Computed values

Compound	Symmetry	System	Theory	Remark	Calculated band gap [eV]	experiment
ordered Sn0.4Si0.6	Imm2, #44	(100) in-plane biaxial strain of +0.5%	DFT (LDA)	-	0.00	-
Ga4In4S3Se5	P3m1, #156	+2.25% [1-100]/[0001] shear strain	HSE06@PBE	-	1.23	-
Al3In3B2N8	P3m1, #156	-	DFT-PBE	doubtful: the gap is so narrow that the bands may be crossed or inverted	0.03	-
SnPbCs2Cl6	P4/mmm, #123	-	HSE06@PBE	doubtful: differences from other cells or methods may come from unequal k-meshes, smearings or other settings	2.00	-
Re3WS4Te4	P3m1, #156	-	rVV10	-	0.00	-
B2PN	P-4m2, #115	biaxially strained by -2.4% in the (001) plane, cell otherwise fixed	GFN1-xTB (tight binding)	-	2.49	-
HfZrTi2O8	P-4m2	-0.8% biaxial strain in the (110) plane	HSEsol	-	3.65	-
rhombohedral TiBaO3	-	biaxially strained by +1.6% in the (0001) plane, cell otherwise fixed	GLLB-SC	-	4.77	unstrained TiBaO3 (tetragonal, P4mm): band gap 3.2 eV (approximate)
SnGe7	Cm	+1% biaxial strain in the (001) plane	DFT-PBEsol	-	0.00	SnGe7 (alloy, Fd-3m): band gap 0.49 eV (film, 4 K, photoluminescence peak)
SnZrTe4	P2/m, #10	ε_[001] = +1%, uniaxial	PBE+D3(BJ)	-	0.00	-
Zn2HfGeO6	R3	-	DFT (LDA)	-	3.04	-
ordered Ge2.5Si0.5N4	I-4, #82	+6.75% [100]/[001] shear strain	HSE06@PBE	-	3.03	-
ZrAl2SrO6	I-42m, #121	at a pressure of 10 GPa	DFT (LDA)	-	2.81	-
Ag2Cu2PF	P4mm	at 15 GPa	PBE+rVV10L	-	0.00	-
TiSnBa2O6	P4/mmm, #123	ε_[100] = +2%, uniaxial	r²SCAN+rVV10	-	2.07	-
Sn2PbAu2Zn	R3m, #160	-	DFT-PBEsol	-	0.00	-
ilmenite-type MnGeO3	R-3, #148	-	hybrid DFT (HSE06)	-	3.53	-
YLaNa2O4	C2/m, #12	ε_[100] = -3%, uniaxial	DFT-PBE	-	3.94	-
Sn2Pb2Au	Ccc2, #37	(001) in-plane biaxial strain of -1%	DFT (r2SCAN)	-	0.00	-
Mg3F2Br4	I4/mmm, #139	(001) in-plane biaxial strain of +2.4%	RPBE	-	3.27	-
ZnTe	F-43m	-	DFT (LDA)	-	1.34	band gap 2.25 eV (zinc blende)
HfZr2VN4	Pmm2	+2.4% uniaxial strain along [010], other dimensions held	DFT-PBE	-	0.00	-
AlGe2TaO6	Fm-3m, #225	at a pressure of 6 GPa	PBE0@PBE	-	3.78	-
OsTl2Br6	Fm-3m, #225	in the unit cell of K2OsBr6	HSEsol	-	0.00	-